DFT results

| Compound | Symmetry | Functional | Mean atomic volume [Å3/atom] | measured |
|---|---|---|---|---|
| MgNiSi | P4/nmm | r2SCAN+rVV10 | 14.8 | - |
| Pd6Au3In2Sb | Immm | PET-MAD-S 1.6 (machine-learned potential) | 16.9 | - |
| KInTe2 | I4/mcm | PET-OMAD-S (machine-learned potential) | 33.3 | volume 33.78 Å³/atom (296 K, diffraction) |
| Ba2Sr2RhAu | P-4m2 | PBEsol | 35.4 | - |
| SrY2Ni4Ga2 | C2/m | PET-OMat-S (machine-learned potential) | 18.8 | - |
| In3Al2Sb5 | R3m | PBEsol | 32.3 | - |
| Pd20AgAu3 | I4/mmm | PET-OMat-S (machine-learned potential) | 15.7 | - |
| Au4LiPd2 | Immm | PBEsol | 15.7 | - |